Calculated properties

compound, symmetry, system, functional, mean atomic volume [Å^3/atom], observed
PtSiV, F-43m, -, MACE-MPA-0 (machine-learned potential), 16.1, -
Co3NiSi8, Pm-3m, -4.5% biaxial strain in the (110) plane, GFN1-xTB (tight binding), 13.3, -
CrSnF6, R-3, -, SevenNet-l3i5 (machine-learned potential), 15.4, -
pyrochlore In2O7Si2, -, -, r2SCAN, 9.5, "In2O7Si2 (C2/m): volume 11.89 Å³/atom (300 K, diffraction)"
HfO6Sn3, P4/mmm, at 4 GPa, optB88-vdW, 13.7, -
Au2Br2ClCu, P3m1, -, PBE, 21.8, -
wurtzite SeZn, P6_3mc, -, MACE-MPA-0 (machine-learned potential), 23.8, volume 22.39 Å³/atom (diffraction)
Cd3STe2, Cm, at 1 GPa, PBE, 31.9, -